Calculated properties

Calculations on C16 Zr2Ni (I4/mcm) with rVV10 yield a K<sub>0</sub> of 121 GPa. As measured, it has a bulk modulus of 119 GPa (CuAl2 type (C16), extrapolated to 0 K). With vdW-DF3-opt2, we obtain for rutile TiO<sub>2</sub> (#136) a K<sub>0</sub> of 222 GPa. In the lab, it shows a bulk modulus of 206 GPa (rutile). Calculations on Pb<sub>5</sub>Ge<sub>3</sub>O<sub>11</sub> (#143) with LDA yield a K<sub>0</sub> of 42 GPa. In the lab, it shows a bulk modulus of 39.44 GPa (trigonal, single crystal, 298 K, Hill average of single-crystal constants, adiabatic, resonance). Calculations on wolframite-type MgWO<sub>4</sub> (#13) with r2SCAN, under hydrostatic pressure yield a K<sub>0</sub> of 149 GPa. When it is measured, the bulk modulus is 144 GPa (single crystal, high-pressure single-crystal diffraction of Macavei and Schulz). Calculations on WB<sub>4</sub> (#194) with revPBE+D3 yield a K<sub>0</sub> of 315 GPa. Measurements on WB4 (hexagonal hP10, P63/mmc) find a bulk modulus of 262.5 GPa (single crystal, 295 K, single-crystal X-ray diffraction under pressure to 54 GPa). With optB88-vdW, Reuss's bound, as under hydrostatic pressure, we obtain for AgAuTe<sub>4</sub> (#13) a K<sub>0</sub> of 34 GPa. In the lab, AgAuTe4 (P2/c) shows a bulk modulus of 41.1 GPa (low-pressure monoclinic P2/c, single crystal, 300 K, high-pressure XRD). Calculations on MgAl<sub>2</sub>O<sub>4</sub> spinel with HSEsol yield a K<sub>0</sub> of 208 GPa. As measured, it has a bulk modulus of 203.1 GPa (spinel, isotropic polycrystalline average). With r2SCAN+D4, we obtain for beryl (Be<sub>3</sub>Al<sub>2</sub>Si<sub>6</sub>O<sub>18</sub>) a K<sub>0</sub> of 184 GPa. When it is measured, the bulk modulus is 181.09 GPa (beryl, single crystal, 298 K, adiabatic, sample of density 2.698 g/cm3, Hill average from single-crystal elastic constants, ultrasonic pulse). Calculations on baddeleyite (ZrO<sub>2</sub>) with LDA, Reuss's bound, as under hydrostatic pressure yield a K<sub>0</sub> of 164 GPa. In the lab, it shows a bulk modulus of 187 GPa (single crystal, average of single-crystal elastic constants from Brillouin scattering). Calculations on fcc Cu with PET-MAD, Reuss's bound at 300 K, on a structure that the potential relaxed and DFT didn't yield a K<sub>0</sub> of 123 GPa. As measured, it has a bulk modulus of 133 GPa (typical textbook value). Calculations on V<sub>6</sub>O<sub>13</sub> (#12) with revPBE+D3 yield a K<sub>0</sub> of 170 GPa. Calculations on Bi<sub>4</sub>Si<sub>3</sub>O<sub>12</sub> (#220) with revPBE yield a K<sub>0</sub> of 42 GPa.